Within GGA-PBEsol, kesterite Ag₂ZnSiSe₄ is found to have an E_f of -0.35 eV per atom. α-ThSi2-type lanthanum disilicide (I4₁/amd, no. 141) was studied in revPBE, where its calculated E_gap equals 0.00 eV. As measured, it has a band gap of 0 eV (tetragonal, a metal, no gap). Hg2TeS (Ima2) was studied in GGA-PBEsol, where its crystal density equals 9.501 g/cm3, its average nearest-neighbour interatomic distance equals 2.704 Å, its a equals 7.292 Å, its unit-cell parameter b equals 7.310 Å, its c equals 7.355 Å and its mean distance between the Hg site and its first-shell neighbors equals 3.144 Å. Within GFN1-xTB (tight binding), monoclinic ZrSi₅N₈ (Pm, no. 6) is found to have a mean atomic volume of 12.0 A^3/atom. rock-salt RbBr (Fm-3m) was studied in WC, where its mean atomic volume equals 40.8 A^3/atom. In the lab, RbBr (Fm-3m) shows a volume of 40.65 Å³/atom (diffraction). Within GGA-PBE, tetragonal niobium monophosphide (I4₁md, no. 109) is found to have a mean atomic volume of 16.0 A^3/atom. rhombohedral Y₃AlN₄ (R3̄m, no. 166) (same cell size and shape as Sc₃AlN₄) was studied in GGA-PBEsol, where its lowest Γ-point phonon frequency excluding acoustic modes (imaginary reported as negative) equals 148.9 1/cm. high tridymite (silicon(IV) oxide) (ε = +2.4% along [112̄0], all other strain components zero) was studied in GGA-PBEsol, where its electron effective mass equals 0.56 m_0. Experiment gives SiO2 (amorphous) an electron mass of 0.5 m_e (film, tunnelling effective mass, thermally grown thin oxide, Fowler-Nordheim tunnelling). Within GGA-PBEsol, orthorhombic Pd₅Al₃ (Pbam, no. 55) (under biaxial strain of +1.5% in the (010) plane) is found to have a mean atomic volume of 14.3 A^3/atom. Within MACE-MPA-0 (machine-learned potential), trigonal GaIn₂N₂As (P3m1, no. 156) (remark: without LO-TO splitting) is found to have a highest optical phonon frequency at Γ of 535 1/cm. tetragonal InMnVO₆ (P4₂nm, no. 102) was studied in r²SCAN, where its largest local magnetic moment (spin contribution) equals 2.850 μ_B. rock-salt lithium chloride was studied in HSE, where its calculated E_gap equals 7.85 eV. In the lab, it shows a band gap of 9.33 eV. TaSi2C3 (P3m1) (-0.8% biaxial strain in the (0001) plane) was studied in optB88-vdW, where its calculated E_gap equals 0.00 eV. Within GGA-PBEsol, monoclinic ZrV₃O₈ (C2/m, no. 12) (ε_[010] = -3%, uniaxial) is found to have a mean atomic volume of 10.3 A^3/atom. Co4TaZrSi4 (C2/m) was studied in MACE-MPA-0 (machine-learned potential), where its lowest Γ-point phonon frequency excluding acoustic modes (imaginary reported as negative) equals 56.16 1/cm. orthorhombic Fe₃CoB₂ (Fmm2, no. 42) was studied in r²SCAN, where its calculated E_gap equals 0.00 eV.